Computed values

According to GFN1-xTB (tight binding), Co3NiSi8 in C2/m, No. 12 (+2% uniaxial deformation along [100], cell otherwise fixed) has an energy relative to the unstrained structure of 3.569 meV per atom and an applied uniaxial stress (σ > 0 for tension) of 3.864 GPa.
At the PBE0@PBE level, AlBAs2 in R3m, No. 160 (uniaxial strain ∥ [0001]: +1.5%) shows a calculated lowest direct bandgap of 2.077 eV.
According to HSE06@PBE, Na2BiNbO6 in R3, No. 146 (in the Na2TaNbO6 lattice) has a calculated band-gap energy of 3.17 eV.
According to PBE+D3(BJ), beta-cristobalite SiO2 in Fd-3m, No. 227 (-1% isotropic strain within the (111) plane) has a calculated band-gap energy of 6.57 eV. When unstrained SiO2 (amorphous, fused silica) is measured, the band gap is 9.0 eV (298 K).
According to PBE0@PBE, a two-dimensional crystal of Mo4Se7S has a calculated band-gap energy of 2.72 eV.
At the DFT (PBE) level, YScGa2N4 in P2/m, No. 10 (remark: doubtful) shows an average electron effective mass of 0.46 mₑ.
According to AM05, YScInN3 in P3m1, No. 156 has a cell volume per atom of 12.8 Å³/atom.
At the CHGNet 0.3.0 (machine-learned potential) level, MgZnO2 in R-3m, No. 166 (-2% isotropic strain within the (0001) plane) shows an energy relative to the unstrained structure of 7.185 meV per atom and a mean in-plane stress σ_∥ (positive = tensile) of -5.988 GPa.
At the HSE06@PBE level, Sn4S5Se3 in Cm, No. 8 shows a calculated band-gap energy of 1.24 eV. When SnS1.25Se0.75 (alloy, P-3m1) is measured, the optical gap is 1.71 eV (300 K, piezoreflectance).
According to DFT (PBEsol), C54-TiSi2 has a length of lattice vector a of 4.762 Å, a b lattice parameter of 8.182 Å, a lattice constant c of 8.498 Å, a crystal density of 4.174 g/cc, a mean NN distance of 2.523 Å and a smallest first-neighbour distance of titanium of 2.535 Å. Experimentally, it has a = 4.8, b = 8.268, c = 8.552 Å (diffraction, on the paper's own axes) and a density of 3.9 g/cm³ (orthorhombic).
According to r2SCAN+SOC, fluorite-type PtSn2 has a calculated band-gap energy of 0.00 eV.
According to PBE+D3, AlCl3 in C2/m, No. 12 (under an applied pressure of 4 GPa) has a hole effective mass (harmonic mean over directions) of 1.296 mₑ.
According to DFT (PBEsol), ZnGe2O5 in Cmcm, No. 63 has a crystal density of 5.584 g/cc, a mean NN distance of 1.868 Å, a length of lattice vector a of 3.598 Å, a b lattice parameter of 9.748 Å, a lattice constant c of 9.857 Å and an average of the 6 shortest interatomic distances from the Ge site of 1.926 Å.
According to MACE-MPA-0 (machine-learned potential), Sr2TaSnO6 in P4/mmm, No. 123 has a bulk elastic modulus of 93 GPa.
According to PBE+D3(BJ), Ge2CO2 in I-4m2 has an arithmetic mean of the Voigt and Reuss shear moduli of 43.93 GPa, a Hill Young's modulus E_H of 107.5 GPa, a C11 of 317.8 GPa, a C12 of 2.19 GPa and a C13 of 32.13 GPa.
At the DFT (PBE) level, Mn in Fmmm, No. 69 shows a calculated band-gap energy of 0.00 eV. As measured, Mn (P4132) has a band gap of 0 eV (a metal, no gap).
At the DFT (PBEsol) level, Sc2Al3BN6 in Cm, No. 8 shows an average electron effective mass of 1.27 mₑ.
At the PBE+D4 level, AuInTe2 in P-6m2, No. 187 (under an applied pressure of 2 GPa) shows a cell volume per atom of 31.5 Å³/atom.
According to PET-OMat-S (machine-learned potential), MgSnSSe in R3m, No. 160 has a cell volume per atom of 23.1 Å³/atom.
According to PBE+D3, Sb2AlAs3 in P3m1, No. 156 (remark: doubtful: it relaxed to a cell whose proportions differ from the given one's by over 8%) has a cell volume per atom of 29.7 Å³/atom.
At the GFN1-xTB (tight binding) level, In3Ga2BN6 in P3m1 (at 2.5 GPa) shows a cell volume per atom of 13.3 Å³/atom.
According to PBE+U, SrNi3Sn4O12 in Im-3, No. 204 has a length of lattice vector a of 7.823 Å.
At the PET-MAD-S 1.6 (machine-learned potential) level, Hf3Zr2N5 in C2/m, No. 12 shows a heat of formation of -1.95 eV atom⁻¹.
According to MEAM (force field), NiPt in Pm-3m, No. 221 (under an applied pressure of 1.5 GPa) has a relative enthalpy ΔH (vs. CuPt-type) of 260.1 meV per atom.
At the SevenNet-l3i5 (machine-learned potential) level, Ba2ZrTiSe6 in Pmm2, No. 25 shows a lowest zone-center optical phonon frequency (negative if imaginary) of -73.66 cm-1.
At the DFT (PBEsol) level, YAlO3 in C2/m, No. 12 (remark: doubtful: it includes the strain energy of another functional's geometry) shows a heat of formation of -3.23 eV atom⁻¹. Experimentally, YAlO3 (perovskite, Pnma) has a formation enthalpy of -1813.4 kJ/mol, or -3.7589 eV/atom (298 K).
At the DFT (PBE) level, CuAlS2 in P63/mmc shows a heat of formation of -0.72 eV atom⁻¹.
According to DFT (PBE), SnGe2O6 in C2, No. 5 has a cell volume per atom of 15.6 Å³/atom.
According to DFT (PBEsol), Pb2TiSnO6 in P4/mmm, No. 123 (remark: doubtful) has an average electron effective mass of 0.71 mₑ.
At the DFT (PBEsol) level, CaLi9Co2 in P6/mmm, No. 191 shows a D(E) averaged from about 0.4 eV below to about 0.4 eV above E_F of 0.727 states/eV per atom, a degree of spin polarisation around E_F of -38.89 % and a maximum local spin moment of 1.431 Bohr magnetons.
According to PET-OMat-S (machine-learned potential), Sc4Ga3N7 in C2/m has a lowest zone-center optical phonon frequency (negative if imaginary) of -117.5 cm-1.
At the SevenNet-0 (machine-learned potential) level, WMoCo6 in P-6m2, No. 187 (uniaxial strain ∥ [11-20]: -1.5%) shows an energy relative to the unstrained structure of 1.834 meV per atom and an applied uniaxial stress (σ > 0 for tension) of -3.419 GPa.